| crystal | space group | case | experiment | theory | remark | result |
|---|---|---|---|---|---|---|
| ZrTa2Mg | P4mm, No. 99 | on the lattice of MgHf2Zr | - | DFT (r2SCAN) | - | average distance from each atom to its closest neighbor 3.028 angstrom; mean Ta-site bond distance (CN = 12) 3.080 angstrom |
| Cd2InTlF4Cl2 | I4mm, No. 107 | at 1 GPa | - | r2SCAN+SOC | - | atomic volume 20.6 Å3/atom |
| MoSi2 | P4/mmm | - | - | HISS | - | D(E) averaged from about 0.2 eV below to about 0.2 eV above E_F 0.500 states/eV per atom |
| GdCsO2 | P63/mmc, No. 194 | - | - | MACE-MPA-0 (machine-learned potential) | - | atomic volume 19.4 Å3/atom |
| ZnAgAu2 | Fm-3m, No. 225 | at 16 GPa | - | DFT (r2SCAN) | - | D(E) averaged from about 0.2 eV below to about 0.2 eV above E_F 0.242 states/eV per atom; mean Fermi speed 14.87 10⁵ m/s |
| C14 Be2V | P63/mmc | - | - | DFT (LDA) | - | calculated energy gap 0.00 eV |
| epsilon-InAu3 | - | +1.5% biaxial strain in the (001) plane | InAu3 (Pmmn): a = 4.746, b = 5.864, c = 5.168 Å (X-ray diffraction, on the paper's own axes) | DFT (r2SCAN) | - | lattice constant a 4.763 angstrom; unit cell dimension b 6.111 angstrom; c-axis lattice parameter 5.095 angstrom; density ρ 15.80 g/cm^3; average distance from each atom to its closest neighbor 2.924 angstrom; shortest In nearest-neighbour distance 2.928 angstrom |
| SrHfIrAl | F-43m | - | - | HSE03 | - | calculated energy gap 1.06 eV |
| Hf3C2N | P-3m1 | - | - | optB86b-vdW | - | E_form -1.44 eV/atom |
| Sn2InPtBa | Imm2, No. 44 | +1.6% biaxial strain in the (001) plane, other dimensions held | - | DFT (PBEsol) | without LO-TO splitting | highest Γ-point phonon frequency 170 cm^-1 |
| Ga5InN6 | P3m1 | - | - | DFT (r2SCAN) | - | min. optical phonon freq. at Γ (imag. as negative) 61.26 cm^-1 |
| SnCdAgCuS4 | I-4, No. 82 | - | - | vdW-DF-cx | - | E_form -0.49 eV/atom |
| CuCsSe | Cmcm, No. 63 | - | - | DFT (r2SCAN) | - | ε(0) 7.0 |
| Al3W3Nb2TaTi3 | Cmm2, No. 35 | - | - | hybrid DFT (HSE06) | - | calculated energy gap 0.00 eV |
| BaIn2H2 | P-3m1 | - | - | HSEsol | - | min. optical phonon freq. at Γ (imag. as negative) 84.88 cm^-1 |
| Al2La2TeSe3 | Pm, No. 6 | - | - | vdW-DF2 | - | CBM effective mass 0.95 mₑ |